With r2SCAN, we obtain for RbKAs2F8 in C2 a lattice constant a of 12.05 Å, a lattice constant b of 4.607 Å, a density of 3.307 g/cm³, a mean distance to the nearest neighbour of 1.991 Å and a β of the conventional cell of 105.6 °.

With r2SCAN, we obtain for tetragonal CGe2LaW2 in P4/mmm, no. 123 a lattice constant a of 4.250 Å, a lattice constant c of 5.643 Å, a density of 10.82 g/cm³, a mean distance to the nearest neighbour of 2.368 Å and a mean distance from Ge to its 5 nearest neighbours of 2.614 Å.

With PBEsol, we obtain for tetragonal Ba3S6Ti2 in I4/mmm, no. 139 (-1% biaxial strain in the (001) plane) a lattice constant a of 4.672 Å, a lattice constant c of 24.40 Å, a density of 4.364 g/cm³, a mean distance to the nearest neighbour of 2.550 Å, a shortest distance from Ba to its first shell of neighbours of 3.117 Å and a longest distance from Ba to its first shell of neighbours of 3.762 Å.

Calculations on PbNb2O6 in C2/m with r2SCAN yield a lattice constant a of 10.01 Å, a lattice constant b of 3.859 Å, a lattice constant c of 7.573 Å, a density of 6.071 g/cm³, a mean distance to the nearest neighbour of 1.942 Å and a β of the conventional cell of 113.8 °. In the lab, PbNb2O6 (phase not stated) shows a density of 6.6 g/cm³ (298 K).

With r2SCAN, we obtain for hexagonal AuNTi3 in P6_3/mmc, no. 194 a lattice constant a of 5.715 Å, a lattice constant c of 4.951 Å, a density of 8.409 g/cm³ and a mean distance to the nearest neighbour of 2.218 Å.

With r2SCAN, we obtain for orthorhombic TaW3 in Immm, no. 71 (+1% biaxial strain in the (001) plane) a lattice constant a of 3.226 Å, a lattice constant b of 4.562 Å, a lattice constant c of 8.970 Å, a density of 18.43 g/cm³, a mean distance to the nearest neighbour of 2.750 Å and a shortest distance from Ta to its first shell of neighbours of 2.788 Å.

With r2SCAN+D3(BJ), we obtain for 1T-SnSe2 in P-3m1 (+2% uniaxial strain along [0001]) a lattice constant a of 3.820 Å, a density of 5.728 g/cm³, a mean distance to the nearest neighbour of 2.712 Å, a shortest distance from Sn to its first shell of neighbours of 2.712 Å, a longest distance from Sn to its first shell of neighbours of 2.712 Å and a mean transverse strain of -0.149 %. In experiments on unstrained SnSe2 (CdI2-type layered, P-3m1), a = 3.83 Å (single crystal, HRTEM). In experiments on unstrained SnSe2 (trigonal, P-3m1), the density is 6.01 g/cm³.

Calculations on hexagonal Al9Co2Sr in P6/mmm, no. 191 with r2SCAN yield a lattice constant a of 7.844 Å, a lattice constant c of 3.894 Å, a density of 3.588 g/cm³ and a mean distance to the nearest neighbour of 2.498 Å. In the lab, it shows a = 7.899, c = 3.916 Å (powder XRD) and a density of 3.49 g/cm³ (single crystal, measured density).

Calculations on monoclinic O5Sr2W in C2/c, no. 15 (-1.2% biaxial strain in the (001) plane) with HSE06 yield a lattice constant a of 11.24 Å, a lattice constant b of 5.633 Å, a lattice constant c of 7.726 Å, a density of 6.311 g/cm³, a mean distance to the nearest neighbour of 2.037 Å and a shortest distance from W to its first shell of neighbours of 1.879 Å.

Calculations on rhombohedral Cd3HgTe4 in R3m, no. 160 (+1.5% uniaxial strain along [1-100]) with HSE06 yield a lattice constant a of 4.687 Å, a lattice constant c of 45.30 Å, a density of 6.125 g/cm³, a mean distance to the nearest neighbour of 2.845 Å, a shortest distance from Te to its first shell of neighbours of 2.844 Å and a longest distance from Te to its first shell of neighbours of 2.854 Å.

With r2SCAN, we obtain for orthorhombic Hg3K3Rb3SeTe2 in Imm2, no. 44 (at 4 GPa) a lattice constant a of 5.567 Å, a lattice constant b of 16.75 Å, a lattice constant c of 7.942 Å, a density of 5.872 g/cm³, a mean distance to the nearest neighbour of 3.338 Å and a shortest distance from Rb to its first shell of neighbours of 3.273 Å.

Calculations on rhombohedral Pd3Te2 in R32, no. 155 with r2SCAN yield a lattice constant a of 6.798 Å, a lattice constant c of 8.065 Å, a density of 8.866 g/cm³, a mean distance to the nearest neighbour of 2.682 Å and a mean distance from Te to its 6 nearest neighbours of 2.684 Å. Experimentally, Pd3Te2 (Rh3Te2 type, Cmcm) has a density of 9.87 g/cm³ (X-ray density, X-ray diffraction).